DFT results

C₂₂H₁₆CuN₁₀O₆ (P1̄, no. 2) by r2SCAN+rVV10 shifted to the HSE06 gap → principal refractive index at 589 nm (axis inclined 47° to c) 1.57, real part of the refractive index at 589 nm with the electric field 30° off the b axis 2.00, real part of the refractive index at 589 nm with the electric field 32° off the a axis 2.09
HgPdSm (P6̄2m, no. 189) by r2SCAN → cell volume per atom 22.1 A^3/atom [measured: volume 21.73 Å³/atom (diffraction)]
Li₈SiO₆ (P6₃cm, no. 185) by r2SCAN → mean Li Bader volume 2.9 Å^3, mean Si Bader volume 2.8 Å^3, mean O Bader volume 17.8 Å^3
SnLa₂Ca (P4/mmm, no. 123) by r2SCAN → cell volume per atom 32.1 A^3/atom
Ba₂Nb₆O₂₁Te₂ (C2/m, no. 12) by r2SCAN → electron effective mass along [010] 0.57 mₑ, electron m* at 3° relative to the a axis 1.9 mₑ, electron effective mass at 3° from the normal to the ab plane 3.5 mₑ
SnCa₅Te₆ (C2/m, no. 12) by r2SCAN+rVV10 → bandgap pressure coefficient αP -82.2 meV/GPa, theoretical volume deformation potential of the band gap aV 3.48 eV, theoretical aV (lowest direct gap) 3.11 eV, incompressibility K 42.3 GPa
CuSiO3·H2O (R-3) by r2SCAN → B/G 2.28, compressional wave velocity 6.91 km/s, shear sound velocity 3.64 km/s, average speed of sound 4.07 km/s, θD 564 K, minimum lattice thermal conductivity 1.7 W/m·K
CmB₃O₆ (C2/c, no. 15) by HSE06 → theoretical lowest direct bandgap 6.92 eV, theoretical fundamental gap including spin–orbit effects 6.26 eV
Os₆Eu₄O₁₉ (I23, no. 197) by r2SCAN → europium 5d occupation number per atom 0.9, occupied Eu 5d band center relative to the Fermi level -4.54 eV, europium 4f occupation number per atom 6.5, occupied Eu 4f band center relative to the Fermi level -0.82 eV, osmium 5d occupation number per atom 5.5, occupied Os 5d band center relative to the Fermi level -4.90 eV
Cr₂Ti₃SbP₆O₂₄ (P1, no. 1) by r2SCAN+U → cell volume per atom 12.8 A^3/atom
MgFeVP₄O₁₄ (P1, no. 1) by r2SCAN+U → C44 41.8 GPa, C55 56.8 GPa, C66 40.3 GPa, C14 11.0 GPa, C15 20.5 GPa, C16 8.5 GPa
Mn₂PbCaF₈ (Cmmm, no. 65) by r2SCAN+U → cell volume per atom 15.5 A^3/atom
Sr2AcPaO6 (P21/c) by r2SCAN → Vzz at the Sr nucleus -7.09 ×10²¹ V/m², EFG asymmetry parameter η at the Sr site 0.61, Sr NQCC (absolute value) 52.3 MHz, highest NQR transition frequency for Sr 8.45 MHz, Vzz at the Ac nucleus 21.1 ×10²¹ V/m², EFG asymmetry parameter η at the Ac site 0.79
Ca5Ti2N6 (P-1) by r2SCAN shifted to the HSE06 gap → static refractive index n(0) 2.40, ε∞ 5.74, refractive index n (λ = 589 nm) 2.55, long-wavelength refractive-index anisotropy 0.110, birefringence at 589 nm 0.130, Abbe number (νd) 12
NpCe₃Li₃S₈ (R3̄m, no. 166) by r2SCAN → formation energy -2.02 eV/atom
CuBiTeO₆ (P2/c, no. 13) by r2SCAN shifted to the HSE06 gap → theoretical absorption onset relative to the band gap 0.05 eV, direct absorption onset at α = 10 μm⁻¹ 2.05 eV, linear absorption coefficient (direct transitions, 589 nm) 16 per μm, ideal solar cell efficiency for a 0.5 μm thick absorber with direct absorption only 24.0 %